Simulation summary

PET-OMAD-S (machine-learned potential) run on Cd6TeS2Se3 (space group C2) (remark: without LO-TO splitting) finished: maximum zone-center phonon frequency (no LO-TO splitting) = 270 cm-1
PBE run on Al8Cu4Y (space group I4/mmm, #139) finished: mean density of states in a window of roughly ±0.4 eV centred on E_F = 0.278 states/eV per atom
r2SCAN+rVV10 run on ordered CuIn0.5Ga0.5O2 (space group P-3m1, #164), biaxial ε_∥ = +2.4%, (10-10) plane finished: total energy per atom referenced to zero strain = 13.86 meV atom⁻¹, average in-plane stress (σ_xx + σ_yy)/2 (tensile > 0) = 7.376 GPa
CHGNet 0.3.0 (machine-learned potential) run on N3NbTiZr (space group Imm2, #44), biaxial ε_∥ = -1.6%, (001) plane finished: total energy per atom referenced to zero strain = 3.713 meV atom⁻¹, average in-plane stress (σ_xx + σ_yy)/2 (tensile > 0) = -3.602 GPa
PBE+D2 run on Pd6GeSi2 (space group P-6), -3% biaxial strain in the (0001) plane (remark: doubtful: the k-mesh, or the interpolation on it, may be too coarse) finished: mean density of states in a window of roughly ±0.2 eV centred on E_F = 0.238 states/eV per atom
PBEsol run on CoFeNiPt (space group Pmmm, #47) finished: maximum first-shell Co–neighbour separation r_max = 2.578 angstrom
PBE run on ordered PtRuGe0.5Si1.5 (space group Pm, #6) (remark: doubtful) finished: mean density of states in a window of roughly ±0.2 eV centred on E_F = 0.113 states/eV per atom
AM05 run on cubic GeTe (space group Fm-3m), -3% biaxial strain in the (001) plane finished: mean density of states in a window of roughly ±0.4 eV centred on E_F = 0.177 states/eV per atom
PBEsol run on Al2BaHfO6 (space group P4/mmm, #123), 20 GPa (remark: without LO-TO splitting) finished: maximum zone-center phonon frequency (no LO-TO splitting) = 943 cm-1
MACE-MPA-0 (machine-learned potential) run on cubic perovskite potassium metaniobate finished: mean atomic volume = 13 A^3/atom; vs lab value: KNbO3 (P4mm): volume = 12.98 Å³/atom (diffraction)
PBEsol run on Hf2TiO6 (space group Immm), at 8 GPa finished: maximum first-shell Ti–neighbour separation r_max = 2.105 angstrom, ΔV/V_0 = -2.824 %
PET-OMat-S (machine-learned potential) run on ordered Hf0.5Zr0.5Ni3 (space group P-6m2, #187), uniaxial [11-20] strain of +3% finished: mean atomic volume = 13 A^3/atom